At the r²SCAN level, the manganese copper platinum oxide Mn$_7$CuPt$_2$O$_{12}$ (C2) shows a largest local magnetic moment (spin contribution) of 4.490 μB. According to PBE+U, CoSnAs$_6$O$_{18}$ (P1) has a largest local magnetic moment (spin contribution) of 2.750 μB. At the r²SCAN level, LiFeVF6 (P42nm) shows a largest local magnetic moment (spin contribution) of 3.830 μB. According to r²SCAN, KCdMnF6 (Imma) has a largest local magnetic moment (spin contribution) of 3.750 μB. At the GGA-PBE level, the lanthanum cobalt aluminum oxide La$_2$CoAlO$_6$ (P4/mmm) (remark: doubtful) shows a largest local magnetic moment (spin contribution) of 1.059 μB. According to PBE+U, V4Fe3AgO12 (R-3) has a largest local magnetic moment (spin contribution) of 3.700 μB. At the r²SCAN level, Ba3MgMnO6 (R-3c) shows a largest local magnetic moment (spin contribution) of 2.920 μB. According to SCAN, the barium iron hafnium oxide BaFe$_2$HfO$_6$ (P4/mmm) (remark: doubtful) has a largest local magnetic moment (spin contribution) of 3.491 μB. Experimentally, unstrained SrMn2As2 (trigonal CaAl2Si2-type, P-3m1) has an ordered moment of 3.6 μB (for Mn, neutron diffraction). At the BLYP level, the strontium manganese arsenide SrMn$_2$As$_2$ (P$\bar{3}$m1) (+0.8% biaxial strain in the (0001) plane) shows a largest local magnetic moment (spin contribution) of 3.964 μB. At the GGA-PBE level, Ca$_7$Mn$_4$Ga$_4$Sn$_9$ intermetallic (P4/m) shows a largest local magnetic moment (spin contribution) of 2.960 μB. Experimentally, MnV2O4 (Fd-3m) has an ordered moment of 4.2 μB (for Mn, roughly, at 5 K, by neutron diffraction, on a powder). At the GGA-PBEsol level, MnV2O4 (Fd-3m) shows a largest local magnetic moment (spin contribution) of 4.003 μB. At the r²SCAN level, the strontium manganese copper oxide Sr$_2$Mn$_3$CuO$_6$ (Fmmm) shows a largest local magnetic moment (spin contribution) of 3.190 μB. According to r²SCAN, the yttrium nickel bismuth oxide Y$_2$NiBiO$_7$ (Imma) has a largest local magnetic moment (spin contribution) of 1.070 μB. According to PBE0, the sodium iron oxide Na$_2$FeO$_3$ (Cmc2$_1$) (-0.5% biaxial strain in the (001) plane) has a largest local magnetic moment (spin contribution) of 3.279 μB. According to revPBE, a sheet of NiSnO$_2$Cl$_2$ (+1.5% uniaxial strain along a shortest lattice vector) has a largest local magnetic moment (spin contribution) of 1.566 μB, an E(ε) − E(0) of 1.542 meV atom⁻¹ and an in-plane uniaxial stress (+ tensile, − compressive) of 1.555 N/m. In the lab, unstrained TlMnF3 (Pm-3m) shows an ordered moment of 4.9 μB (for Mn, neutron powder diffraction). At the r²SCANh level, perovskite TlMnF$_3$ (+1.5% uniaxial strain along [001]) shows a largest local magnetic moment (spin contribution) of 4.612 μB.